First-principles data

formula	symmetry	case	functional	remark	result	experimental value
Sc4SiTe3	P2/c, #13	S replacing Te (S_Te) (site 1 of 3), 1 in 12	GGA-PBEsol	-	energy of substitution -1.3 eV	-
SbGaO2S	P4mm, #99	-	MACE-MPA-0 (machine-learned potential)	-	mean atomic volume 16 A^3/atom	-
AlZr6C4	P2_1/m, #11	neutral C vacancy (V_C) (site 1 of 2), 44-atom cell, from the pure elements	r²SCAN	-	energy of formation 2.5 eV	-
AuPd4W	Pmmm, #47	-	GGA-PBEsol	-	θ_D from elastic constants 324.2 K	-
WNbS3Se	-	Br replacing Se (Br_Se) in a sheet, 1 in 6	HSE06	doubtful	WF 6.0 eV	-
BPSe4	I-4	neutral Se-on-B antisite, 30-atom cell	HSE06	-	calculated HOMO-LUMO gap 0.680 eV	-
Ni8P	I4/mmm, #139	-	PET-OMat-S (machine-learned potential)	-	E_f -0.1 eV per atom	-
InGa2As3	C2221	(110) surface, 5.5 Å film	GGA-PBEsol	-	calculated minimum direct band gap 1.032 eV	-
ZrCuAl	P31m	neutral Zr vacancy, 27-atom cell	TM	-	average DOS within approximately ±0.4 eV of the Fermi level 0.594 states/eV per atom	-
NiTiGe	P31m, #157	neutral Ge vacancy (V_Ge) (next to 6 Ni and 3 Ti), 27-atom cell, from the pure elements	AM05	doubtful: it includes the strain energy of another functional's geometry	energy of formation 2.7 eV	-
Ti3Sr4O10	I4/mmm, #139	Br replacing O (Br_O) (site 1 of 4), 5% Br	HSE06	doubtful: the k-mesh, or the interpolation on it, may be too coarse	calculated max. energy gap near E_F 3.363 eV; total magnetization of the cell 0.000 μ_B; largest atomic spin magnetic moment 0.000 μ_B	Ti3Sr4O10 (I4/mmm): band gap 3.39 eV (film, 49.3 nm, in the basal plane, ellipsometry and reflectivity)
LiH2N	C2/c, #15	two-dimensional crystal, 1 layer	HSE06+D3	doubtful: two programs disagree under rVV10	calculated energy gap 4.1 eV	-
Nb5Si3	Fmmm, #69	-	vdW-DF2	-	average DOS within approximately ±0.4 eV of the Fermi level 0.461 states/eV per atom	-
Sn3S4Se2	-	P replacing Se (P_Se) in a sheet, 25% P	SCAN	doubtful	WF 6.5 eV	-
Ir8Rh	I4/mmm, #139	-	MACE-MPA-0 (machine-learned potential)	-	mean atomic volume 14 A^3/atom	-
LiN3	R-3m, #166	O replacing N (O_N) (1-fold site), 1 in 24	BEEF-vdW	doubtful: the cell's symmetry or starting geometry may have kept it from a lower structure	largest atomic spin magnetic moment 0.340 μ_B	-
BiFeBa2O6(110) surface	Fm-3m, #225	8.7 Å film	HSE06	not the ground state	total magnetic moment per atom 0.4 μ_B/atom	-
ZrLa3Sb5	P6_3/mcm, #193	neutral Sb vacancy (V_Sb) (7-fold site), 36-atom cell, from the pure elements	GGA-PBEsol	-	energy of formation 2.2 eV	-
In5AlPSb5	P1	neutral P-on-Sb antisite (site 2 of 5), 36-atom cell, from the pure elements	HSE06	doubtful: it includes the strain energy of another functional's geometry	energy of formation 0.0 eV	-
Au8Ni(001) surface	I4/mmm, #139	4.0 Å film	PBEsol+SOC	-	surface energy γ 1.4 J m⁻²	-
pyrite IrO2	-	N replacing O (N_O), 1 in 16	GGA-PBEsol	-	average DOS within approximately ±0.4 eV of the Fermi level 0.547 states/eV per atom	-
Li2PtAl	F-43m	(110) surface, 12.7 Å film	r²SCAN	-	WF 3.9 eV	-
RhCs2F4Cl2(100) surface	I4/mmm, #139	3.5 Å film	r2SCAN+D3(BJ)-ATM	-	total magnetic moment per atom 0.1 μ_B/atom	-
CoAgF4	Cmmm, #65	Ir replacing Co (Ir_Co), 1 in 4	r2SCANh	not the ground state; doubtful	calculated max. energy gap near E_F 0.563 eV	-
HgCa2Br6	C2/m, #12	neutral Hg self-interstitial (Hg_i), 27-atom cell, from the pure elements	optB88-vdW	doubtful: it includes the strain energy of another functional's geometry	energy of formation 1.0 eV	-
Nb3Ti	Fm-3m, #225	neutral antisite Ti on the Nb sublattice (Ti_Nb) (next to 8 Nb), 32-atom cell	r²SCAN	-	average DOS within approximately ±0.4 eV of the Fermi level 1.596 states/eV per atom	-
Ga2Ge2O7	C2/c, #15	-	r²SCAN	-	ρ 4.954 g cm⁻³; mean nearest-neighbour distance 1.759 Å; a-axis lattice constant 7.223 Å; cell parameter along the b axis 8.015 Å; c 9.868 Å; conventional-cell β 111.4 degrees	-
Ga2AlIn2P3S3	Pmm2, #25	-	rSCAN	-	calculated energy gap 1.6 eV	-
In2Ga2PSb3	P3m1	neutral P vacancy, 32-atom cell, from the pure elements	LDA	doubtful: it includes the strain energy of another functional's geometry	energy of formation 2.3 eV	-
Sn2Ge2Se3Te	Pm, #6	Sb replacing Te (Sb_Te) (3-fold site), 1 in 4	LDA	doubtful: it includes the strain energy of another functional's geometry	energy of substitution 0.9 eV	-
La3Zn2Ga	Cmmm	neutral La-on-Zn antisite, 24-atom cell	HSE06	-	average DOS within approximately ±0.4 eV of the Fermi level 0.729 states/eV per atom	-
Pt3Mn(0001) surface	P6_3/mmc, #194	6.8 Å film	r²SCAN	-	average DOS within approximately ±0.2 eV of the Fermi level 0.781 states/eV per atom; spin polarisation of the electronic states near the Fermi level -6.90 %; largest atomic spin magnetic moment 4.345 μ_B	-